Simulation summary

In experiments on Li3P (P63/mmc), the volume is 14.63 Å³/atom (167 K, diffraction). Calculations on lithium phosphide (space group Fm-3m, #225) (compare: structure) with GGA-PBEsol yield a volume calculated with the PBEsol functional of 12.79 Å³/atom and a PBEsol formation energy of -0.688 eV per atom. With GGA-PBEsol, we obtain for AlC2LiO6 (space group R-3, #148) (compare: mixture) a volume calculated with the PBEsol functional of 8.70 Å³/atom and a PBEsol formation energy of -2.021 eV per atom. As measured, Ba(OH)2 (phase not stated) has a formation enthalpy of -945 kJ/mol, or -1.96 eV/atom (298 K). As measured, Ba(OH)2 (P21/c) has a volume of 12.36 Å³/atom (50 K, diffraction). Calculations on barium hydroxide (space group C2, #5) (compare: structure) with GGA-PBEsol yield a volume calculated with the PBEsol functional of 13.00 Å³/atom and a PBEsol formation energy of -1.856 eV per atom. Calculations on Al20CaMg2 (space group P4/nmm, #129) (compare: mixture) with GGA-PBEsol yield a volume calculated with the PBEsol functional of 17.43 Å³/atom and a PBEsol formation energy of -0.023 eV per atom. With GGA-PBEsol, we obtain for B6Nb5S6Ti (space group P31m, #157) (compare: mixture) a volume calculated with the PBEsol functional of 13.86 Å³/atom and a PBEsol formation energy of -1.049 eV per atom. Calculations on N7Y8 (space group Fm-3m, #225) (compare: mixture) with GGA-PBEsol yield a volume calculated with the PBEsol functional of 15.37 Å³/atom and a PBEsol formation energy of -1.723 eV per atom. When Ir3Si (I4/mcm) is measured, the formation enthalpy is -36.7 kcal/mol (298 K). Calculations on Ir3Si (space group I4/mcm, #140) (compare: mixture) with GGA-PBEsol yield a volume calculated with the PBEsol functional of 13.58 Å³/atom and a PBEsol formation energy of -0.408 eV per atom. Calculations on CCuLa (space group P4_2/mmc, #131) (compare: mixture) with GGA-PBEsol yield a volume calculated with the PBEsol functional of 17.49 Å³/atom and a PBEsol formation energy of -0.034 eV per atom. In the lab, AlPO4 (P3121) shows a volume of 12.89 Å³/atom (diffraction). In the lab, AlPO4 (hexagonal, P3121) shows a formation enthalpy of -1733 kJ/mol (298 K). With GGA-PBEsol, we obtain for AlPO4 (space group Cmcm) (compare: structure) a volume calculated with the PBEsol functional of 9.72 Å³/atom and a PBEsol formation energy of -2.644 eV per atom. With GGA-PBEsol, we obtain for Al13Hf2Ti5 (space group Pmmm, #47) (compare: mixture) a volume calculated with the PBEsol functional of 16.11 Å³/atom and a PBEsol formation energy of -0.422 eV per atom. Experiment gives PbMo6S8 (R-3) a volume of 18.63 Å³/atom (diffraction). Calculations on PbMo6S8 (space group R-3) (compare: mixture) with GGA-PBEsol yield a volume calculated with the PBEsol functional of 18.17 Å³/atom, a PBEsol formation energy of -0.755 eV per atom and a maximum local magnetic moment (PBEsol) of 0.00 μB. With GGA-PBEsol, we obtain for Ac3Au2Si2 (space group Immm, #71) (compare: mixture) a volume calculated with the PBEsol functional of 26.96 Å³/atom and a PBEsol formation energy of -0.727 eV per atom.